CsCaMnCl6 (space group C2, no. 5), O-for-Cl substitution (site 1 of 3), on 1 of 18 sublattice sites by GW (G0W0 from r²SCAN) (remark: doubtful) => calculated largest energy gap near the Fermi level 2.881 eV
PtS2, neutral Pt-on-S antisite in a sheet, 36-atom host supercell by HSE12 => calculated largest energy gap near the Fermi level 2.738 eV, calculated highest occupied to lowest unoccupied eigenvalue gap 2.738 eV
TiSi5C6 (space group R3), neutral C-on-Si antisite (site 1 of 3), 48-atom cell by MN15 => calculated largest energy gap near the Fermi level 4.252 eV, calculated highest occupied to lowest unoccupied eigenvalue gap 4.252 eV
MgAl2TiO6 (space group R3), P substituting for O (site 1 of 2), 1 in 24 by DFT-HSE06 => calculated largest energy gap near the Fermi level 2.134 eV, calculated highest occupied to lowest unoccupied eigenvalue gap 2.134 eV, total spin magnetic moment of the cell 1 μ_B, largest on-site spin moment 0.426 μ_B
TiGeSe6 (space group P-1, no. 2), Y-for-Ti substitution, on 1 of 4 sublattice sites by HSE06+D3(BJ) => calculated largest energy gap near the Fermi level 0.443 eV, calculated highest occupied to lowest unoccupied eigenvalue gap 0.000 eV
In2Ga4As5Sb (space group C2, no. 5), P-for-As substitution (site 1 of 3), on 1 of 10 sublattice sites by HISS+SOC => calculated largest energy gap near the Fermi level 0.988 eV, calculated highest occupied to lowest unoccupied eigenvalue gap 0.988 eV
TiMnCoSn (space group F-43m, no. 216) by mBEEF => calculated largest energy gap near the Fermi level 0.338 eV, calculated highest occupied to lowest unoccupied eigenvalue gap 0.338 eV
PbSn4Te5 (space group C2/m, no. 12) by HISS => calculated largest energy gap near the Fermi level 0.509 eV, calculated highest occupied to lowest unoccupied eigenvalue gap 0.509 eV
Sn2Ge2AsO7 (space group Cm), far pair by HSE12 => calculated largest energy gap near the Fermi level 1.271 eV, calculated highest occupied to lowest unoccupied eigenvalue gap 1.271 eV, total spin magnetic moment of the cell 2 μ_B, largest on-site spin moment 0.485 μ_B
Cs2Hg3Se4 (space group C2/m, no. 12), neutral interstitial Cs, 36-atom host supercell by PBEsol+D3(BJ) (remark: doubtful: the moment doesn't fit the electron count, so bands are partly filled on this k-mesh) => calculated largest energy gap near the Fermi level 0.710 eV, calculated highest occupied to lowest unoccupied eigenvalue gap 0.000 eV [experiment: undoped Cs2Hg3Se4 (Ibam): optical gap 2.1 eV (at an unstated temperature)]
OsHCl6 (space group C2/m, no. 12), Tc-for-Os substitution, on 1 of 4 sublattice sites by HSE12 (remark: doubtful) => calculated largest energy gap near the Fermi level 1.310 eV
Ba2SiSe4 (space group P21/m, no. 11), Ge-for-Si substitution, on 1 of 4 sublattice sites by PBEsol+D3(BJ) => calculated largest energy gap near the Fermi level 1.954 eV, calculated highest occupied to lowest unoccupied eigenvalue gap 1.954 eV
Bi3AsS3 (space group P21/m, no. 11) by DFT-r2SCAN => calculated largest energy gap near the Fermi level 0.723 eV, calculated highest occupied to lowest unoccupied eigenvalue gap 0.723 eV
chalcocyanite (CuSO4) by DFT (LDA) (remark: not the ground state) => calculated largest energy gap near the Fermi level 3.797 eV, calculated highest occupied to lowest unoccupied eigenvalue gap 0.000 eV
MgHg2ZnTe4 (space group R3m, no. 160), neutral Hg-on-Te antisite (next to 3 Hg and 1 Zn), 32-atom host supercell by HSEsol => calculated largest energy gap near the Fermi level 0.243 eV, calculated highest occupied to lowest unoccupied eigenvalue gap 0.243 eV
AgInS2 (space group R3m, no. 160) by optB88-vdW => calculated largest energy gap near the Fermi level 0.423 eV, calculated highest occupied to lowest unoccupied eigenvalue gap 0.423 eV [experiment: AgInS2 (phase not stated): band gap 1.9 eV]
scheelite HfGeO4, Pd-for-Hf substitution, on 1 of 8 sublattice sites by DFT-HSE06 => calculated largest energy gap near the Fermi level 2.945 eV, calculated highest occupied to lowest unoccupied eigenvalue gap 2.426 eV
RbLaW2O8 (space group C2/m) by DD-RSH-CAM => calculated largest energy gap near the Fermi level 6.822 eV, calculated highest occupied to lowest unoccupied eigenvalue gap 6.822 eV
BaTiAs2O8 (space group P-3), Cl substituting for O (4-fold site), 1 in 24 by PBEsol+U => calculated largest energy gap near the Fermi level 1.661 eV, calculated highest occupied to lowest unoccupied eigenvalue gap 0.292 eV
MgP2 (space group Cmce, no. 64) by GW (G0W0 from r²SCAN) => calculated largest energy gap near the Fermi level 1.360 eV, calculated highest occupied to lowest unoccupied eigenvalue gap 1.360 eV
Hf4TiS10 (space group P-3m1) by r²SCAN+D3(BJ) => calculated largest energy gap near the Fermi level 0.682 eV, calculated highest occupied to lowest unoccupied eigenvalue gap 0.682 eV
MgTe (space group R-3m, no. 166), Cd-for-Mg substitution, on 1 of 14 sublattice sites by HSE06+D3(BJ) => calculated largest energy gap near the Fermi level 2.460 eV, calculated highest occupied to lowest unoccupied eigenvalue gap 2.460 eV [experiment: undoped MgTe (zincblende, F-43m): band gap 3.4 eV (direct, low temperature)]
GaAlBP3 (space group P3m1, no. 156), As-for-P substitution (next to 1 B), on 1 of 27 sublattice sites by DFT-r2SCAN => calculated largest energy gap near the Fermi level 1.236 eV, calculated highest occupied to lowest unoccupied eigenvalue gap 1.236 eV
AgH3NBr (space group P21/m, no. 11) by HSEsol => calculated largest energy gap near the Fermi level 3.518 eV, calculated highest occupied to lowest unoccupied eigenvalue gap 3.518 eV
GaAl2Sb3 (space group P2), neutral Ga vacancy, 24-atom cell by TASK => calculated largest energy gap near the Fermi level 1.107 eV, calculated highest occupied to lowest unoccupied eigenvalue gap 0.000 eV
Li6NCl3 (space group P-3m1, no. 164) by DFT-HSE06 => calculated largest energy gap near the Fermi level 3.202 eV, calculated highest occupied to lowest unoccupied eigenvalue gap 3.202 eV
BaSn2O3 (space group Pca21, no. 29) by WC => calculated largest energy gap near the Fermi level 1.385 eV, calculated highest occupied to lowest unoccupied eigenvalue gap 1.385 eV
Ga2S2Te (space group I41md), Br substituting for S, 1 in 12 by DFT-HSE06 => calculated largest energy gap near the Fermi level 2.372 eV, calculated highest occupied to lowest unoccupied eigenvalue gap 0.000 eV
monoclinic InTaO4, Sc-for-In substitution, on 1 of 4 sublattice sites by HLE17 => calculated largest energy gap near the Fermi level 3.972 eV, calculated highest occupied to lowest unoccupied eigenvalue gap 3.972 eV
Ga3AlSe4 (space group P63mc, no. 186) by HSE06+D3(BJ) => calculated largest energy gap near the Fermi level 1.827 eV, calculated highest occupied to lowest unoccupied eigenvalue gap 1.827 eV
MgCdZnO3 (space group P-4m2), Cl substituting for O (next to 2 Cd and 2 Zn), 1 in 24 by DFT-HSE06 => calculated largest energy gap near the Fermi level 2.064 eV, calculated highest occupied to lowest unoccupied eigenvalue gap 0.000 eV
TiGe3O8 (space group P2/m, no. 10), neutral O monovacancy (site 3 of 4), 48-atom host supercell by DFT-HSE06 => calculated largest energy gap near the Fermi level 1.859 eV, calculated highest occupied to lowest unoccupied eigenvalue gap 1.859 eV